Simulation summary

CaLaPd [Cmcm] by DFT (PBEsol) → Debye temperature from elastic constants 165.8 K
hexagonal NiRuV [P-6m2] by HISS → Debye temperature from elastic constants 458.4 K
HfZn3 [Pm-3m] by DFT (PBEsol) → Debye temperature from elastic constants 297.5 K
monoclinic Ag<sub>2</sub>N<sub>2</sub>C<sub>2</sub>SO [Pm] by DFT-LDA → Debye temperature from elastic constants 133.6 K
hexagonal ZrK<sub>2</sub>H<sub>6</sub> [P-62m] by DFT (PBEsol) → Debye temperature from elastic constants 430.6 K
Ga5PSb4 [Imm2] by DFT (PBEsol) → Debye temperature from elastic constants 275.9 K
Sc2Se3 [R-3c] by HSE06 hybrid DFT → Debye temperature from elastic constants 310.2 K
orthorhombic Zn<sub>2</sub>LiNaCs<sub>2</sub>Se<sub>4</sub> [C222] by LC-ωPBE → Debye temperature from elastic constants 215.5 K
loellingite iron diarsenide, under 2 GPa pressure by r2SCAN meta-GGA → Debye temperature from elastic constants 550.9 K; vs measured: FeAs2 (Pnnm) at ambient pressure: Debye temperature 510 K (single crystal, calorimetric, specific heat)
PtZn2Al [Pmmn] by DFT (PBEsol) → Debye temperature from elastic constants 291.9 K
CsMg4PAs2 [#123] by vdW-DF-cx → Debye temperature from elastic constants 291.2 K
rhombohedral KIBr<sub>2</sub> [R-3m] by AM05 → Debye temperature from elastic constants 91.58 K
trigonal tristrontium diarsenide [P-3m1] by WC (remark: doubtful: it relaxed to a cell whose proportions differ from the given one's by over 8%) → Debye temperature from elastic constants 171.3 K
orthorhombic Al<sub>3</sub>GaP<sub>3</sub>N [Amm2] by BEEF-vdW → Debye temperature from elastic constants 384.9 K
monoclinic dilanthanum triselenide [C2/m] by DFT (PBEsol) → Debye temperature from elastic constants 199.8 K; vs measured: La2Se3 (Th3P4 type, I-43d): Debye temperature 240 K (calorimetric, from heat capacity at 70 K)
orthorhombic InLi<sub>4</sub>La [Cmmm] by HSE06 hybrid DFT → Debye temperature from elastic constants 257.6 K
monoclinic SnPb<sub>2</sub>F<sub>8</sub> [C2/m] by DFT (PBEsol) → Debye temperature from elastic constants 204.7 K
monoclinic CdZn<sub>2</sub>MgTe<sub>2</sub>Se<sub>2</sub> [Pm] by PET-MAD-S 1.6+D3(BJ) (machine-learned potential) → Debye temperature from elastic constants 213.7 K
TlKF2 [R-3m] by PBEsol+D3(BJ) → Debye temperature from elastic constants 209.4 K
monoclinic SrSi<sub>4</sub>O<sub>9</sub> [C2] by DFT (PBEsol) → Debye temperature from elastic constants 677.6 K
Nb2RuCu [P4/mmm] by DFT (PBEsol) → Debye temperature from elastic constants 369.2 K
trigonal InLiGeF<sub>6</sub> [P312] by DFT (PBEsol) → Debye temperature from elastic constants 235.2 K
tetragonal Ca<sub>6</sub>La<sub>3</sub>SrK<sub>2</sub> [I4mm] by DFT (PBEsol) → Debye temperature from elastic constants 158.8 K
cubic NbAlSrBaO<sub>6</sub> [F-43m] by DFT-LDA → Debye temperature from elastic constants 631.4 K